Benchmark for wurtzite ZnS

Poisson's ratio: calculated: SevenNet-0 (machine-learned potential) 0.309; optB88-vdW 0.304; r2SCAN 0.304; AM05 0.299; Stillinger-Weber (force field) 0.372; PBE0 0.303; revTPSS 0.314; LDA 0.314; vdW-DF3-opt2 0.308; PBE 0.296; vdW-DF-cx 0.314; CHGNet 0.3.0 (machine-learned potential) 0.348; PBEsol 0.312; HSE06 0.302 | expt.: 0.31 (single crystal)
Thermal expansion at 300 K: calculated: r2SCAN 7.2 10⁻⁶/K; PBEsol 6.463 10⁻⁶/K; PET-OMAD-S (machine-learned potential) 8.506 10⁻⁶/K | expt.: 6.2 10⁻⁶/K (wurtzite 2H, 298 K, average coefficient)
Shear modulus: calculated: PET-OMat-S (machine-learned potential) 34.83 GPa; MS2 34.6 GPa; r2SCAN 35 GPa; PBE0 34.4 GPa; PBE 32.54 GPa; r²SCANh 35.5 GPa; vdW-DF3-opt2 32.6 GPa; OFR2 33.4 GPa; optB88-vdW 32 GPa; r²SCAN+D4 35.3 GPa; PBEsol 33.88 GPa; Stillinger-Weber (force field) 22.24 GPa; HSE06 34.07 GPa; LDA 36.65 GPa | expt.: 33.3 GPa (single crystal)